With HSE06, we obtain for CaTi2Ir2 (I4/mmm) a calculated band gap of 0.0 eV.
With HSE06, we obtain for Mn8SeTe7 (No. 156) (remark: not the ground state) a calculated band gap of 1.5 eV.
Calculations on MgCd2Se3 (No. 186) with GGA-PBEsol yield a calculated band gap of 1.0 eV.
Calculations on Ba2CuAgCd2S5 (No. 8) (+2.25% equibiaxial strain in (001), other strain components zero) with HSE06 yield a calculated band gap of 1.9 eV.
Calculations on CaBa4Se3S2 (Cm) (on the lattice of CaPb4Se3S2) with GGA-PBEsol yield a calculated band gap of 1.3 eV.
With LDA, we obtain for AlSiS (No. 166) a calculated band gap of 0.8 eV.
With HSE06, we obtain for ScLa2 (C2/c) a calculated band gap of 0.0 eV.
With r2SCANh, we obtain for NbRuAs (No. 216) a calculated band gap of 1.1 eV.
With mBEEF, we obtain for Ti2AuAg3 (No. 99) a calculated band gap of 0.0 eV.
With HISS+SOC, we obtain for PbLaS2F (No. 129) (at the lattice parameters of BaLaS2F) a calculated band gap of 1.3 eV.
With r²SCAN, we obtain for YSc2InN4 (No. 139) (+2% uniaxial strain parallel to [110]) a calculated band gap of 1.0 eV.
With HSE06, we obtain for HgMg3SeTe3 (No. 38) a calculated band gap of 1.8 eV.
Calculations on Ti10CdIn (No. 12) (-2% uniaxial strain parallel to [100]) with optPBE-vdW yield a calculated band gap of 0.0 eV.
Calculations on FeI4 (No. 65) with HSE06 yield a calculated band gap of 0.0 eV.
Calculations on BeGeN2 (I-42d) with HSE06 yield a calculated band gap of 4.5 eV. In the lab, BeGeN2 (Pmc21) shows a band gap of 4.9 eV (powder, diffuse reflectance).
Calculations on 2H-TaSe2 (No. 194) with HSE06+D3(BJ) yield a calculated band gap of 0.0 eV. As measured, TaSe2 (P63/mmc) has a band gap of 0 eV (a metal, no gap).